DFT results

crystal; space group; case; theory; result; experiment
triclinic C7H9NO2S; #1; at a pressure of 2 GPa; DD-r2SCANH; calculated smallest valence-to-conduction band gap at the same k-point 6.531 eV; -
h-BN; #194; -; r²SCAN; calculated smallest valence-to-conduction band gap at the same k-point 4.201 eV; BN (hexagonal (layered), P63/mmc): smallest direct gap = 6.42 eV (film, 300 K, photocurrent excitation spectroscopy)
rhombohedral KLiNb2S6; #146; ε_biax = +3% in the (10-10) plane, all other strains zero; GGA-PBEsol; calculated smallest valence-to-conduction band gap at the same k-point 1.263 eV; -
spinel N4Zr3; -; -; GGA-PBEsol; calculated smallest valence-to-conduction band gap at the same k-point 0.675 eV; "N4Zr3 (cubic Th3P4 type, I-43d): band gap = 1.6 eV (direct; spectroscopy combined with theory, soft X-ray spectroscopy)"
chalcopyrite AgAlSe2; -; +1% uniaxial deformation along [001], cell otherwise fixed; r²SCAN; calculated smallest valence-to-conduction band gap at the same k-point 1.744 eV; unstrained AgAlSe2 (I-42d): band gap = 2.55 eV
tetragonal Li2MgS4Sn; #111; -; r2SCANh; calculated smallest valence-to-conduction band gap at the same k-point 2.952 eV; -
C8H22N2O20; P-1; at 4.5 GPa; HSE06+D3(BJ); calculated smallest valence-to-conduction band gap at the same k-point 4.721 eV; C8H22N2O20 (P-1) at ambient pressure: optical gap = 4.01 eV
K2CaCl4; I4/mmm; on the lattice of K2CaBr4; TPSS; calculated smallest valence-to-conduction band gap at the same k-point 4.892 eV; -
rhombohedral Al3GaIn3P7; #160; -; GW (G0W0 from PBEsol); calculated smallest valence-to-conduction band gap at the same k-point 1.894 eV; -
tetragonal HgMg2Te5Zn2; #119; -; r2SCAN-L; calculated smallest valence-to-conduction band gap at the same k-point 1.286 eV; -
rhombohedral F6KP; #148; [0001]–[11-20] shear strain: +5.4%; evGW0@r2SCAN; calculated smallest valence-to-conduction band gap at the same k-point 13.18 eV; -
monoclinic CaPbSnSrTe4; #10; +3% strain applied along the [010] axis; GGA-PBEsol; calculated smallest valence-to-conduction band gap at the same k-point 1.067 eV; -
tetragonal Au2F12Mg; #115; -; LDA; calculated smallest valence-to-conduction band gap at the same k-point 1.315 eV; -
Cd2Zn4STe2Se3; Cm; -3% biaxial strain in the (001) plane, other dimensions held; HSE; "calculated smallest valence-to-conduction band gap at the same k-point 1.933 eV; average in-plane stress (σ_xx + σ_yy)/2 (tensile > 0) -4.432 GPa"; -
trigonal MgS; #156; -; r²SCAN; calculated smallest valence-to-conduction band gap at the same k-point 4.149 eV; -
HfOI2; R3m; -; LDA; calculated smallest valence-to-conduction band gap at the same k-point 0.925 eV; -